Computed values

Q: What does r²SCAN give for the 197Au Mössbauer spectrum of LaAu4Zn9 (I4/mcm)?
A: The quadrupole splitting (Au) is 0.98 mm/s, the field gradient Vzz (Au) is 8.00 ×10²¹ V/m² and the field gradient's asymmetry (Au) is 0.98.

Task: estimate the r2SCAN+U+rVV10 result for RbFe2AuI8 (C2/m).
Answer: field gradient Vzz (Au) -12.4 ×10²¹ V/m², field gradient's asymmetry (Au) 0.60, quadrupole coupling size (Au) 164 MHz and highest NQR line (Au) 86.8 MHz

Q: What does r2SCAN with spin–orbit coupling give for Ir2NiMn (No. 119)?
A: The magnetic anisotropy constant is 12.2 MJ/m³ and the magnetic anisotropy energy is 4.0 meV per magnetic atom.

Q: What does r²SCAN give for Ir-193 Mossbauer data on Ga2InIr2 (No. 127)?
A: The quadrupole splitting (Ir) is -2.03 mm/s, the field gradient Vzz (Ir) is -11.8 ×10²¹ V/m² and the field gradient's asymmetry (Ir) is 0.84.

Q: What does HSE06 with spin–orbit coupling give for holes in Ca2(C2O4)Cl2·2H2O (C2/m)?
A: The highest power factor over relaxation time (300 K) is 18 ×10¹⁰ W/(m K² s), the highest power factor over relaxation time (600 K) is 19 ×10¹⁰ W/(m K² s) and the highest power factor over relaxation time (900 K) is 18 ×10¹⁰ W/(m K² s).

Q: What does r2SCAN with HSE06 band edges give for S_N in MgBa2C6O6N6 (No. 148) (assuming phase equilibrium with the bulk decomposition products) (remark: further charges may be stable)?
A: The formation energy with Fermi level at valence band top (charge +1) is 0.11 eV.

Q: What does r2SCAN with HSE06 band edges give for a vanadium atom occupying a hafnium lattice site in Hf3GeO8 (No. 121) (Wyckoff position 4d (0, 0.5, 0.25), growth conditions most favorable for the defect)?
A: The formation energy with Fermi level in mid gap is 0.41 eV.

Q: What does r2SCAN with spin–orbit coupling give for GaFe4 (No. 87)?
A: The magnetic anisotropy constant is -0.73 MJ/m³ and the magnetic anisotropy energy is -0.069 meV per magnetic atom.

Q: What does r²SCAN give for Ta2Te (C2/m)?
A: The elastic constant (C46) is -2.1 GPa.

Task: estimate the r²SCAN result for CuFeY2C (No. 123).
Answer: Curie Weiss temperature 163 K

Q: What does HSE06 with spin–orbit coupling give for holes in TlF3 (Pnma) (remark: The holes are so heavy that they may hop rather than move in bands, which the calculation assumes)?
A: The highest power factor over relaxation time (300 K) is 14 ×10¹⁰ W/(m K² s), the highest power factor over relaxation time (600 K) is 13 ×10¹⁰ W/(m K² s) and the highest power factor over relaxation time (900 K) is 11 ×10¹⁰ W/(m K² s).

Q: What does r2SCAN with spin–orbit coupling give for GeVF4 (No. 31)?
A: The magnetic anisotropy constant is 0.014 MJ/m³ and the magnetic anisotropy energy is 0.0074 meV per magnetic atom.

Q: What does r2SCAN with HSE06 band edges give for Ba_Y in cubic Y2O3 (lattice site 8a (0 0 0), growth environment most favourable for its incorporation) (remark: further charges may be stable)?
A: The formation energy with Fermi level in mid gap is 0.67 eV.

Task: estimate the r²SCAN result for a-AlO1.09N0.27 on a Si substrate (remark: a learned potential made the glass; this method failed its lab check).
Answer: insulator density 2.942 g/cm³ and insulator's optical permittivity 2.980

Q: What does PBE0 give for PbPt (No. 194)?
A: The energy of formation is -0.36 eV/atom.
When it is measured, the formation enthalpy is -69.39 kJ/mol (high-temperature direct synthesis calorimetry).

Task: estimate the r²SCAN result for the inner-shell 2p electrons of V atoms in Ba2VO9P2 (No. 15) (reference: vanadium, in space group 229).
Answer: binding energy from the valence band top 514.01 eV, binding energy shift 1.91 eV and screening part of the shift 0.70 eV

Q: What does r2SCAN+U shifted to the HSE06 gap give for RhCoF6 (No. 2)?
A: The refractive index at 589 nm (at 44° from a) is 1.18, the refractive index at 589 nm (at 44° from b) is 1.81 and the refractive index at 589 nm (at 42° from c) is 2.17.

Task: estimate the r²SCAN result for Au2LaGeSi (No. 107).
Answer: quadrupole coupling size (Au) 132 MHz and highest NQR line (Au) 70.7 MHz

Q: What does r2SCAN+rVV10 give for FeLa (No. 166)?
A: The bulk over shear modulus is 2.44, the transverse sound speed is 1.25 km/s, the mean sound speed is 1.40 km/s and the Debye temperature is 143 K.

Q: What does r2SCAN+rVV10 give for neutral V_Cd in ZnCd3Se4 (No. 215) (in the cadmium-rich limit)?
A: The change of net moment is 0.0 μB.

Task: estimate the r²SCAN result for neutral v_Ta in V3Ta2Si (No. 194) (in the tantalum-rich limit) (remark: ends as V on Ta's site beside a vacancy of V).
Answer: defect formation energy 2.97 eV

Q: What does r²SCAN give for Ta2MnSe5 (No. 63)?
A: The Curie Weiss temperature is 275 K.

Q: What does HSE06 with spin–orbit coupling give for valence-band holes in AgBa2SbO6 (No. 87)?
A: The highest power factor over relaxation time (300 K) is 24 ×10¹⁰ W/(m K² s), the highest power factor over relaxation time (600 K) is 38 ×10¹⁰ W/(m K² s) and the highest power factor over relaxation time (900 K) is 39 ×10¹⁰ W/(m K² s).

Task: estimate the r2SCAN with HSE06 band edges result for Ti_Nb in NbLaCa2O6 (No. 7).
Answer: transition level above valence band (0/-1) 1.19 eV and transition level below conduction band (0/-1) 3.92 eV